Computed values

formula	symmetry	system	method	remark	result	experimental value
K1 S2 Se2 Si1 Y1	P2_1	-	r²SCAN50	doubtful: it includes the strain energy of another functional's geometry	energy of mixing ΔE_mix (reference states: KYSiS4 and KYSiSe4, both in space group P21) 3.555 meV/atom	-
Cd2 Mn3 Sc2 Zn2	Fmm2	-	SevenNet-0 (machine-learned potential)	-	E_form -0.13 eV/atom	-
In1 Pd1 Sr1	Pnma	(001) surface, 16.9 Å thick film	vdW-DF-cx	doubtful: it includes the strain energy of another functional's geometry	γ_surf 1.13 J/m^2	-
Cu2 Pd1 Pt1	-	slab model of the (110) surface, thickness ≈ 8 Å, Mg substituted for the outermost Cu	HSE06	-	electronic DOS in a window of about ±0.2 eV centered on the Fermi energy 0.238 states/eV per atom	-
ZrS2I2	P-1	-	r²SCAN+D3(BJ)-ATM	doubtful: it includes the strain energy of another functional's geometry	E_form -1.30 eV/atom	-
Ni1 Si4 Ti1	C2/m	neutral Ni monovacancy, 36-atom host supercell, chemical potentials taken from the elemental phases	HSE06	doubtful: it includes the strain energy of another functional's geometry	formation energy 2.34 eV	-
Bi3 Cu1 O6	P2/m	-	MACE-MPA-0+D3(BJ) (machine-learned potential)	-	E_form -1.26 eV/atom	-
LaIr2GeP	Cmme	Pb substituting for Ge, 1 in 6	N12	-	electronic DOS in a window of about ±0.4 eV centered on the Fermi energy 0.599 states/eV per atom	-
ordered Mg0.75Cd0.25Te	P-4m2	-	AM05	-	calculated largest eigenvalue gap in the neighborhood of the Fermi level 1.848 eV; calculated E_gap (HOMO-LUMO) 1.848 eV	Mg0.75Cd0.25Te (alloy, F-43m): band gap = 2.8 eV (film)
YRhPO	P4/nmm	-	N12	-	electronic DOS in a window of about ±0.2 eV centered on the Fermi energy 0.538 states/eV per atom	-
La6 Rh1 Sn2	P-62m	(10-10) surface, 7.3 Å thick film	HSE06	doubtful: it includes the strain energy of another functional's geometry	γ_surf 0.85 J/m^2	-
dimagnesium germanide	P-62m	(10-10) surface, 12.3 Å thick film	r²SCAN+SOC	-	γ_surf 0.88 J/m^2	-
P2 Sr1 Zn2	I4/mmm	-	TM	doubtful: the gap is so narrow that the bands may be inverted	electron effective mass 0.28 m_e	-
hexagonal yttrium disilicide	-	(10-11) surface, 15.7 Å thick film	MS-PBEl	-	calculated band-gap energy 0.00 eV	bulk YSi2 (phase not stated): band gap = 0 eV (metallic, no gap)
Zr3CuAl3Si2	P-62m	(10-10) surface, 17.4 Å film	PBEsol	-	electronic DOS in a window of about ±0.2 eV centered on the Fermi energy 0.514 states/eV per atom	-
Co5 Ga6 Ni1	Cmmm	(010) surface, 12.0 Å thick film	HISS	doubtful	work function Φ 4.63 eV	-
HfTiNbSn	P4mm	(110) surface, 9.9 Å film	HSE06	-	electronic DOS in a window of about ±0.2 eV centered on the Fermi energy 0.662 states/eV per atom	-
O4 Pt1 Sn1	I4_1md	(110) surface, 9.3 Å thick film	r2SCAN	-	γ_surf 1.76 J/m^2	-
Ge1 I4 Pb1	C2/m	2D sheet, thickness of 2 layers	r²SCAN+rVV10	-	IP 6.28 eV	-
Ni1 Pt3 Si3 Ti1	Cmm2	-	r2SCAN	-	V/N 13.9 Å³ per atom	-
Br2 Cl4 K2 Mn1	I4/mmm	(101) surface, 22.6 Å thick film	vdW-DF2	-	max. atomic spin moment m_s 2.827 μB	-
Al2 Ga2 Mg1 O8 Zn1	Imm2	neutral O monovacancy (next to 1 Al, 2 Ga and 1 Mg), 28-atom host supercell, chemical potentials taken from the elemental phases	PBEsol	-	formation energy 5.65 eV	-
Ca4InSb	P4/mmm	(101) surface, 17.2 Å film	r2SCAN	-	electron affinity χ 2.31 eV	-
P2 Pd1 S6	C2	2D sheet, thickness of 2 layers	r2SCAN	-	electron affinity χ 5.49 eV	-